{"formula": "Ge2V2Y", "sg": "I4/mmm, No. 139", "xc": "LDA", "volume per atom [Å3/atom]": 16.5}
{"formula": "As2CaMn2", "sg": "P-3m1, No. 164", "xc": "HISS", "remark": "not the ground state", "volume per atom [Å3/atom]": 23.1}
{"formula": "AlHfSe", "sg": "P4/nmm, No. 129", "xc": "PBEsol", "volume per atom [Å3/atom]": 18.8}
{"formula": "CdNaP", "sg": "F-43m, No. 216", "xc": "AM05", "volume per atom [Å3/atom]": 21.5}
{"formula": "ordered Hf0.25Zr0.5Ti0.25O2", "sg": "P-42m, No. 111", "xc": "vdW-DF3-opt2", "volume per atom [Å3/atom]": 10.8}
{"formula": "Ge2STe", "sg": "Cm", "case": "+1.5% biaxial strain in the (100) plane", "xc": "SevenNet-l3i5 (machine-learned potential)", "remark": "doubtful: it relaxed to a cell whose proportions differ from the given one's by over 8%", "volume per atom [Å3/atom]": 25.3}
{"formula": "F6IrNaTl2", "sg": "Fm-3m, No. 225", "xc": "HSE06", "volume per atom [Å3/atom]": 16.1}
{"formula": "MgPb2Se4Sn", "sg": "Pm, No. 6", "xc": "PBEsol", "volume per atom [Å3/atom]": 30.2}
{"formula": "BaCdIn3", "sg": "I-4m2, No. 119", "case": "+1% uniaxial strain along [100]", "xc": "r2SCAN", "volume per atom [Å3/atom]": 29.6}
{"formula": "ordered BaZn2Al0.5Ga0.5In", "sg": "Amm2, No. 38", "xc": "HSE06", "volume per atom [Å3/atom]": 24.5}
{"formula": "K3Nb2O8Y", "sg": "P-3m1, No. 164", "xc": "r2SCAN", "volume per atom [Å3/atom]": 17.5}
{"formula": "AlN5Sc2Y2", "sg": "R3m, No. 160", "case": "+2% uniaxial strain along [1-100]", "xc": "CAM-B3LYP+SOC", "volume per atom [Å3/atom]": 12.1}
{"formula": "half-Heusler BiHfRh", "xc": "PBEsol", "volume per atom [Å3/atom]": 21.3}
{"formula": "AuHfSc2", "sg": "P4/mmm, No. 123", "xc": "vdW-DF-cx", "volume per atom [Å3/atom]": 20.6}
{"formula": "aluminum arsenate", "sg": "Cmmm, No. 65", "xc": "LDA", "volume per atom [Å3/atom]": 8.9, "measured": "AlAsO4 (P3121): volume = 13.68 Å³/atom (diffraction)"}
{"formula": "CuMgScZn", "sg": "F-43m, No. 216", "xc": "rev-vdW-DF2", "volume per atom [Å3/atom]": 17.0}
{"formula": "AuInTe2", "sg": "P1, No. 1", "xc": "LDA", "volume per atom [Å3/atom]": 28.7}
{"formula": "ordered Na2Se0.5S0.5", "sg": "P4/mmm, No. 123", "case": "1 + 1 superlattice", "xc": "PBEsol", "volume per atom [Å3/atom]": 24.3}
{"formula": "Pb5S2Se3", "sg": "I4/mmm", "case": "+3% biaxial strain in the (001) plane", "xc": "HSE06", "volume per atom [Å3/atom]": 29.8}
{"formula": "Al3CuIn2Y3", "sg": "P-62m, No. 189", "xc": "SCAN", "volume per atom [Å3/atom]": 21.5}
{"formula": "CInOSc", "sg": "P63mc, No. 186", "xc": "MACE-MPA-0 (machine-learned potential)", "volume per atom [Å3/atom]": 14.1}
{"formula": "Hf2Se2TaTe4", "sg": "P3m1, No. 156", "xc": "rVV10", "volume per atom [Å3/atom]": 28.2}
{"formula": "hexagonal gadolinia", "sg": "P-3m1, No. 164", "xc": "HISS", "volume per atom [Å3/atom]": 14.1, "measured": "Gd2O3 (Ia-3): volume = 15.70 Å³/atom (diffraction)"}
{"formula": "Al2GaN3", "sg": "P-3m1, No. 164", "case": "at 6 GPa", "xc": "r2SCAN", "volume per atom [Å3/atom]": 8.4}